tetragonal In2CaSb in P4/mmm
functional: PBEsol
remark: doubtful
mean Fermi velocity: 7.539 10⁵ m/s

orthorhombic NiCu in Pmma
functional: PBEsol
remark: doubtful
mean Fermi velocity: 1.912 10⁵ m/s

tetragonal NiRuNbHf in P4mm
functional: LDA
mean Fermi velocity: 3.009 10⁵ m/s

L12 Pd3V, -1% (001) biaxial strain
functional: AM05
remark: doubtful
mean Fermi velocity: 2.120 10⁵ m/s

CsCl-type AlIr, +1.5% [001] uniaxial strain, lateral dimensions fixed
functional: PBEsol
remark: doubtful
mean Fermi velocity: 4.051 10⁵ m/s

Heusler FeCo2Si
functional: LDA
mean Fermi velocity: 1.922 10⁵ m/s
spin polarisation near the Fermi level: -72.14 %
largest spin moment on one atom: 2.685 μB
experiment: ordered moment = 2.6 μB (L2_1 full Heusler, for Fe, 300 K, XMCD at L2)

B1 lanthanum monosulphide
functional: LDA
remark: doubtful
mean Fermi velocity: 7.212 10⁵ m/s

α-ditantalum carbide in P-3m1, +3% (11-20) biaxial strain
functional: r2SCAN
remark: doubtful
mean Fermi velocity: 4.285 10⁵ m/s

CoAg3 in Pm-3m
functional: PBEsol
remark: doubtful
mean Fermi velocity: 1.888 10⁵ m/s
spin polarisation near the Fermi level: -77.51 %

cubic elemental sulfur in Pm-3m
functional: HSE06
remark: doubtful
mean Fermi velocity: 17.63 10⁵ m/s

cubic CoNbTaTi in F-43m
functional: PBEsol
remark: doubtful
mean Fermi velocity: 2.598 10⁵ m/s

cubic SnTi3 in Pm-3m, -0.8% (001) biaxial strain
functional: r2SCAN
remark: doubtful
mean Fermi velocity: 1.904 10⁵ m/s